DFT results

With PET-OMat-S (machine-learned potential), we obtain for Co3CuHf2 (P63/mmc) (remark: without LO-TO splitting) a highest optical phonon frequency at Γ of 302 cm⁻¹.

Calculations on CoFe4Hf (F-43m) with PET-OMat-S (machine-learned potential) (remark: without LO-TO splitting) yield a highest optical phonon frequency at Γ of 383 cm⁻¹.

With MACE-MPA-0 (machine-learned potential), we obtain for In2Ga5Bi7 (R3m) (remark: without LO-TO splitting) a highest optical phonon frequency at Γ of 165 cm⁻¹.

With PBEsol, we obtain for CdHg4S5 (I-4) (remark: without LO-TO splitting) a highest optical phonon frequency at Γ of 283 cm⁻¹.

Calculations on AlNi6Zr (P4/mmm) with PBEsol (remark: without LO-TO splitting) yield a highest optical phonon frequency at Γ of 329 cm⁻¹.

With vdW-DF-cx, we obtain for AlNbO4 (P21212) (remark: without LO-TO splitting) a highest optical phonon frequency at Γ of 826 cm⁻¹.

Calculations on Al4LaRhSi2 (P4/mmm) with HSE06 (remark: without LO-TO splitting) yield a highest optical phonon frequency at Γ of 462 cm⁻¹.

With PBEsol, we obtain for BaO9Sb7 (P4/mmm) (remark: without LO-TO splitting) a highest optical phonon frequency at Γ of 686 cm⁻¹.

Calculations on CdCl6MnNa2 (R3) with PET-OMat-S (machine-learned potential) (remark: without LO-TO splitting) yield a highest optical phonon frequency at Γ of 248 cm⁻¹.

With SevenNet-l3i5 (machine-learned potential), we obtain for Pb4SeTe4Zn (R3m) (remark: without LO-TO splitting) a highest optical phonon frequency at Γ of 167 cm⁻¹.

Calculations on Cs3I2ORb (Immm) with PBEsol (remark: without LO-TO splitting) yield a highest optical phonon frequency at Γ of 220 cm⁻¹.

Calculations on BiNa2Rb (Pmmn) with PBEsol (remark: without LO-TO splitting) yield a highest optical phonon frequency at Γ of 178 cm⁻¹.

Calculations on AgMo (Pm-3m) with MACE-MPA-0 (machine-learned potential) (remark: without LO-TO splitting) yield a highest optical phonon frequency at Γ of 175 cm⁻¹.

Calculations on PdTl6 (P4/mmm) with SevenNet-l3i5 (machine-learned potential) (remark: without LO-TO splitting) yield a highest optical phonon frequency at Γ of 76 cm⁻¹.

Calculations on As2CoRh (P-3m1) with PBEsol (remark: without LO-TO splitting) yield a highest optical phonon frequency at Γ of 277 cm⁻¹.

Calculations on Y4Ir7Ge6 (Im-3m) with PBEsol (remark: without LO-TO splitting) yield a highest optical phonon frequency at Γ of 250 cm⁻¹.

Calculations on CSe2 (Pa-3) (at 6 GPa) with r²SCAN+rVV10 (remark: without LO-TO splitting) yield a highest optical phonon frequency at Γ of 1321 cm⁻¹.

Calculations on Cs3O4Ta (I-42m) with MACE-MPA-0 (machine-learned potential) (remark: without LO-TO splitting) yield a highest optical phonon frequency at Γ of 776 cm⁻¹.

Calculations on Rh7Si (Fm-3m) with PET-OMat-S (machine-learned potential) (remark: without LO-TO splitting) yield a highest optical phonon frequency at Γ of 274 cm⁻¹.

Calculations on wurtzite InSb with LDA (remark: without LO-TO splitting) yield a highest optical phonon frequency at Γ of 185 cm⁻¹. When InSb (F-43m) is measured, the highest zone-centre phonon is 184.8 cm⁻¹.

With PET-MAD-S 1.6 (machine-learned potential), we obtain for BeTe5Zn4 (I-4) (remark: without LO-TO splitting) a highest optical phonon frequency at Γ of 401 cm⁻¹.

With MACE-MPA-0+D3(BJ) (machine-learned potential), we obtain for C12H24MnN6O2S4 (P21/c) (remark: without LO-TO splitting) a highest optical phonon frequency at Γ of 3391 cm⁻¹.

Calculations on B2 W0.5Mo0.5 (-1% biaxial strain in the (001) plane) with EAM (force field) (remark: without LO-TO splitting) yield a highest optical phonon frequency at Γ of 204 cm⁻¹.

With MACE-MPA-0 (machine-learned potential), we obtain for Au6Cu5 (Immm) (remark: without LO-TO splitting) a highest optical phonon frequency at Γ of 188 cm⁻¹.